DFT results

When rock-salt SnS in Fm-3m is calculated with PBE, the bulk elastic modulus is 55 GPa. Experiment gives SnS (Pnma) a bulk modulus of 36.6 GPa (synchrotron powder XRD under pressure).
When K in Im-3m is calculated with PBEsol, the bulk elastic modulus is 4 GPa. When it is measured, the bulk modulus is 3.3 GPa (bcc).
When In2Ga2AlAs5 in C2 is calculated with MACE-MPA-0 (machine-learned potential), the bulk elastic modulus is 59 GPa.
When CuAlSSe in R3m is calculated with PBE, the bulk elastic modulus is 35 GPa.
We ran PBEsol on SrTaNO2 in C2/m and found that its bulk elastic modulus is 184 GPa.
We ran MACE-MPA-0 (machine-learned potential) on Sc2TiBiO6 in R3 and found that its bulk elastic modulus is 137 GPa.
When SrZrNi2Sb2 in R3m is calculated with MACE-MPA-0 (machine-learned potential), the bulk elastic modulus is 59 GPa.
When CsSr2AsI2 in P-6m2 is calculated with PBEsol, the bulk elastic modulus is 23 GPa.
We ran PBE on spinel CdAl2O4 and found that its bulk elastic modulus is 174 GPa.
When ordered Mg0.5Zn0.5HfO3 in R3 (lattice fixed to that of MgZnGe2O6) is calculated with SevenNet-l3i5 (machine-learned potential), the bulk elastic modulus is 260 GPa.
When Co3PtSiGe in Pm is calculated with SevenNet-0 (machine-learned potential), the bulk elastic modulus is 184 GPa.
When AuCu3-type YSn3 is calculated with LDA, the bulk elastic modulus is 69 GPa.
We ran PBE on TaNbC in P-3m1 and found that its bulk elastic modulus is 240 GPa.
When CuPt-ordered GaP0.5As0.5 (lattice fixed to that of Al2PAs) is calculated with PBEsol, the bulk elastic modulus is 72 GPa.
When ordered Cd0.2Zn0.8S in R3m is calculated with PET-MAD-S 1.6 (machine-learned potential), the bulk elastic modulus is 71 GPa.
We ran PBE on PtPdSi in F-43m and found that its bulk elastic modulus is 184 GPa.